Simulation summary

Compound	Space group	System	Theory	Remark	Result	expt.
trigonal TiMoN2	No. 164	-	GGA-PBEsol	doubtful: it includes the strain energy of another functional's geometry	ΔE relative to the P63/mmc configuration 8.526 meV/atom	-
cubic Mn4N	No. 221	-	GGA-PBEsol	-	Fermi-level density of states 1.038 states/eV per atom; spin polarization ratio near the Fermi energy 62.93 %; largest local magnetic moment (spin contribution) 2.980 μ_B	ordered moment = 3.9 μB (for Mn, corner site, neutron diffraction)
trigonal Sr3ZrTi2O9	No. 164	-	SevenNet-0 (machine-learned potential)	-	lowest zone-center optical phonon frequency (negative if imaginary) -63.34 1/cm	-
orthorhombic Zr3Ag3Hg2	No. 25	pressurized to 8 GPa	GGA-PBEsol	-	d_max from Ag to its first coordination shell 3.019 angstrom; ΔV/V0 -6.255 %	-
orthorhombic ScCrH2	No. 47	-	GGA-PBEsol	-	formation energy per atom -0.15 eV per atom	-
rock-salt AgF	Fm-3m	-	GGA-PBE	doubtful	DOS within ~0.2 eV of EF 0.135 states/eV per atom	-
tetragonal TiTaO4	No. 115	-	LAK	-	DOS within ~0.2 eV of EF 0.339 states/eV per atom; spin polarization ratio near the Fermi energy 81.60 %; largest local magnetic moment (spin contribution) 0.820 μ_B	-
tetragonal ZrPtSi	No. 93	ε_[100] = -0.5%, uniaxial	PET-OMAD-S (machine-learned potential)	-	volume 18.9 A^3/atom	unstrained ZrPtSi (Pnma): volume = 16.17 Å³/atom (295 K, diffraction)
tetragonal GeO2	-	+1.6% equibiaxial strain in (001)	HSE06@PBE	-	computed Eg 3.72 eV	unstrained GeO2 (rutile, P42/mnm): band gap = 4.68 eV (10 K, optical absorption)
Zr3TiN4	Pmmm	-1.6% biaxial strain in the (010) plane	GGA-PBE	-	lattice constant a 3.146 angstrom; unit-cell edge length b 4.563 angstrom; cell parameter along the c axis 6.292 angstrom; crystal density 6.941 g/cm3; mean distance to the closest neighbouring atom 2.207 angstrom; minimum first-shell distance around Zr 2.205 angstrom	-
rhombohedral Zr3Ta5C8	No. 166	ε_[0001] = +1.6%, uniaxial	GGA-PBEsol	-	DOS within ~0.4 eV of EF 0.286 states/eV per atom; strain energy per atom 3.977 meV/atom; uniaxial tensile stress (negative in compression) 7.075 GPa	-
rhombohedral Y3InN4	No. 166	-	GGA-PBE	-	lattice constant a 3.458 angstrom; cell parameter along the c axis 33.15 angstrom; crystal density 6.351 g/cm3; mean distance to the closest neighbouring atom 2.421 angstrom; minimum first-shell distance around Y 2.403 angstrom; d_max from Y to its first coordination shell 2.453 angstrom	-
orthorhombic CoAu2Ag	No. 25	-	DFT-LDA	doubtful: it includes the strain energy of another functional's geometry	formation energy per atom 0.34 eV per atom	-
cubic SrPbTiSnS6	No. 216	-	GGA-PBE	-	formation energy per atom -0.74 eV per atom	-
tetragonal InGa2AlP4	No. 115	ε_[001] = +1.5%, uniaxial	GGA-PBEsol	-	lowest zone-center optical phonon frequency (negative if imaginary) 68.43 1/cm; relative permittivity εr (electronic contribution, averaged over directions) 10.29; direction-averaged n(0) 3.207	-
RhTe	P63/mmc	-	PET-OMAD-S (machine-learned potential)	-	c44 35.74 GPa	-
Ni8CO	P4/mmm	+3% uniaxial strain along [001]	GGA-PBEsol	-	average transverse strain -0.716 %	-
wurtzite MgTe	-	-1.5% equibiaxial strain in (0001)	GGA-PBEsol	-	volume 32.9 A^3/atom	unstrained MgTe (P63mc): volume = 33.00 Å³/atom (diffraction)
rhombohedral Li3VTe3S	No. 160	-	SevenNet-l3i5 (machine-learned potential)	-	formation energy per atom -0.76 eV per atom	-
monoclinic Mg2CdZn3O6	No. 8	ε_[001] = -0.75%, uniaxial	r²SCAN	-	strain energy per atom 0.231 meV/atom; uniaxial tensile stress (negative in compression) -0.781 GPa	-
L12 TiZn3	-	fixed VZn3 cell	rSCAN	-	magnetization M 0.06 μB per atom	-
L12 PdCu3	No. 221	-2% equibiaxial strain in (001)	MEAM (force field)	without LO-TO splitting	top zone-centre optical mode 222 1/cm	-
tetragonal In3GaSe4	No. 97	pressurized to 0.5 GPa	PET-MAD-S 1.6 (machine-learned potential)	-	volume 26.6 A^3/atom	-
tetragonal Be12Pt	No. 139	ε_[001] = +1.5%, uniaxial	GGA-PBE	-	DOS within ~0.4 eV of EF 0.153 states/eV per atom; strain energy per atom 1.773 meV/atom; uniaxial tensile stress (negative in compression) 4.305 GPa	-